formula & measured & functional & remark & highest phonon wavenumber at q = 0 (without LO–TO splitting) [cm-1] \\
\hline
rutile PbO2 & highest zone-centre phonon 653 cm⁻¹ (Raman) & SevenNet-l3i5 (machine-learned potential) & without LO-TO splitting & 560 \\